Computed values

Experimentally, Ba3V4O13 (C2/c) has a volume of 16.68 Å³/atom (diffraction). We ran r²SCAN+rVV10 on Ba3V4O13 (C2/c, monoclinic) and found that its volume is 16.4 Å³/atom.
Experimentally, CoCr2O4 (Fd-3m) has a volume of 10.34 Å³/atom (diffraction). When spinel CoCr2O4 (Fd-3m, cubic) is calculated with DFT-HSE06, the volume is 10.3 Å³/atom.